Computed values

Mn3CaO6 (C2/c) by r2SCAN+U -> maximum local magnetic moment 3.30 μB, saturation magnetisation μ_0M_s 0.00 T, energy of the lowest non-ferromagnetic order relative to the ferromagnetic state -25.1 meV per magnetic atom
V2MgH6 (I4/mmm) by HSE06 hybrid DFT -> maximum local magnetic moment 1.55 μB, saturation magnetisation μ_0M_s 0.00 T, energy of the lowest non-ferromagnetic order relative to the ferromagnetic state -211 meV per magnetic atom
OsNaO3 (Cmcm) by r2SCAN meta-GGA -> maximum local magnetic moment 1.17 μB, saturation magnetisation μ_0M_s 0.00 T, energy of the lowest non-ferromagnetic order relative to the ferromagnetic state -95 meV per magnetic atom; vs observed: OsNaO3 (Pnma): ordered moment 1 μB (for Os, by neutrons and x-rays)
CrCsBr3 (C2/c) by DFT (PBE) -> maximum local magnetic moment 3.44 μB, saturation magnetisation μ_0M_s 0.00 T, energy of the lowest non-ferromagnetic order relative to the ferromagnetic state -38.9 meV per magnetic atom
PtCo2S3 (P-4m2) by r2SCAN+rVV10 -> maximum local magnetic moment 2.12 μB, saturation magnetisation μ_0M_s 0.00 T, energy of the lowest non-ferromagnetic order relative to the ferromagnetic state -179 meV per magnetic atom
Co3Fe2Ca (P6/mmm) by DFT (PBE) -> maximum local magnetic moment 2.62 μB, saturation magnetisation μ_0M_s 1.30 T, unsigned degree of spin polarisation at E_F 58 %, energy of the lowest non-ferromagnetic order relative to the ferromagnetic state 94 meV per magnetic atom
CoMn2Li5P2H4 (Fmmm) by r2SCAN meta-GGA -> maximum local magnetic moment 3.78 μB, saturation magnetisation μ_0M_s 0.00 T, unsigned degree of spin polarisation at E_F 0.0 %
CoZnSe2 (P-4m2) by r2SCAN meta-GGA -> maximum local magnetic moment 2.29 μB, saturation magnetisation μ_0M_s 0.00 T, energy of the lowest non-ferromagnetic order relative to the ferromagnetic state -177 meV per magnetic atom
CrNa2Cl4 (C2/c) by r2SCAN+U -> maximum local magnetic moment 3.37 μB, saturation magnetisation μ_0M_s 0.00 T, energy of the lowest non-ferromagnetic order relative to the ferromagnetic state -36.9 meV per magnetic atom
Zr2PuSi2Sb2 (I4/mmm) by DFT (PBE) -> maximum local magnetic moment 5.34 μB, saturation magnetisation μ_0M_s 0.44 T, unsigned degree of spin polarisation at E_F 40 %, energy of the lowest non-ferromagnetic order relative to the ferromagnetic state 1 meV per magnetic atom
GdHBr (R-3m) by r2SCAN+rVV10 -> maximum local magnetic moment 6.90 μB, saturation magnetisation μ_0M_s 0.00 T, unsigned degree of spin polarisation at E_F 0.0 %, energy of the lowest non-ferromagnetic order relative to the ferromagnetic state -29 meV per magnetic atom
AlFeTiC (P4/nmm) by r2SCAN meta-GGA -> maximum local magnetic moment 1.96 μB, saturation magnetisation μ_0M_s 0.00 T, unsigned degree of spin polarisation at E_F 0.0 %, energy of the lowest non-ferromagnetic order relative to the ferromagnetic state -39 meV per magnetic atom
FeMnB (P4/mbm) by r2SCAN meta-GGA -> maximum local magnetic moment 2.75 μB, unsigned degree of spin polarisation at E_F 21 %, energy of the lowest non-ferromagnetic order relative to the ferromagnetic state 82 meV per magnetic atom
Ru3V (P6_3/mmc) by r2SCAN meta-GGA -> maximum local magnetic moment 0.52 μB, saturation magnetisation μ_0M_s 0.07 T, unsigned degree of spin polarisation at E_F 12 %, energy of the lowest non-ferromagnetic order relative to the ferromagnetic state 8 meV per magnetic atom
RbCrCl3 (C2/m) by r2SCAN meta-GGA -> maximum local magnetic moment 3.39 μB, saturation magnetisation μ_0M_s 0.00 T, energy of the lowest non-ferromagnetic order relative to the ferromagnetic state -43 meV per magnetic atom
FeRb3F5 (P4/mmm) by r2SCAN+U -> maximum local magnetic moment 3.45 μB, saturation magnetisation μ_0M_s 0.00 T, energy of the lowest non-ferromagnetic order relative to the ferromagnetic state -27 meV per magnetic atom
RhMnP (P-62m) by r2SCAN meta-GGA -> maximum local magnetic moment 3.66 μB, saturation magnetisation μ_0M_s 0.00 T, unsigned degree of spin polarisation at E_F 0.0 %, energy of the lowest non-ferromagnetic order relative to the ferromagnetic state -8 meV per magnetic atom; vs observed: saturation moment per atom 1 μB (Fe2P type)
Sr3FeRu2O9 (P4/mmm) by r2SCAN meta-GGA -> maximum local magnetic moment 3.59 μB, saturation magnetisation μ_0M_s 0.60 T, unsigned degree of spin polarisation at E_F 56 %, energy of the lowest non-ferromagnetic order relative to the ferromagnetic state 26 meV per magnetic atom
Eu2CaH5Br (R3m) by r2SCAN meta-GGA -> maximum local magnetic moment 6.58 μB, saturation magnetisation μ_0M_s 1.16 T, unsigned degree of spin polarisation at E_F 100 %, energy of the lowest non-ferromagnetic order relative to the ferromagnetic state 0.0 meV per magnetic atom
Mn5Na6Te8 (C2) by r2SCAN meta-GGA (remark: the magnetic order is undecided) -> maximum local magnetic moment 4.30 μB, energy of the lowest non-ferromagnetic order relative to the ferromagnetic state -199 meV per magnetic atom
VSCl (Pmmn) by r2SCAN+rVV10 (remark: the magnetic order is undecided) -> maximum local magnetic moment 1.76 μB, saturation magnetisation μ_0M_s 0.39 T
PtGd (Pnma) by DFT (PBE) -> maximum local magnetic moment 6.96 μB, saturation magnetisation μ_0M_s 0.00 T, unsigned degree of spin polarisation at E_F 0.0 %, energy of the lowest non-ferromagnetic order relative to the ferromagnetic state -1 meV per magnetic atom; vs observed: net moment 3.35 μB/atom (at 4.2 K, from the spontaneous magnetisation)
GdTe3 (Cmcm) by r2SCAN meta-GGA -> maximum local magnetic moment 7.07 μB, saturation magnetisation μ_0M_s 0.00 T, unsigned degree of spin polarisation at E_F 0.0 %
SnNiCo4Mn4 (R3m) by DFT (PBE) -> maximum local magnetic moment 3.16 μB, saturation magnetisation μ_0M_s 1.67 T, unsigned degree of spin polarisation at E_F 100 %, energy of the lowest non-ferromagnetic order relative to the ferromagnetic state 74 meV per magnetic atom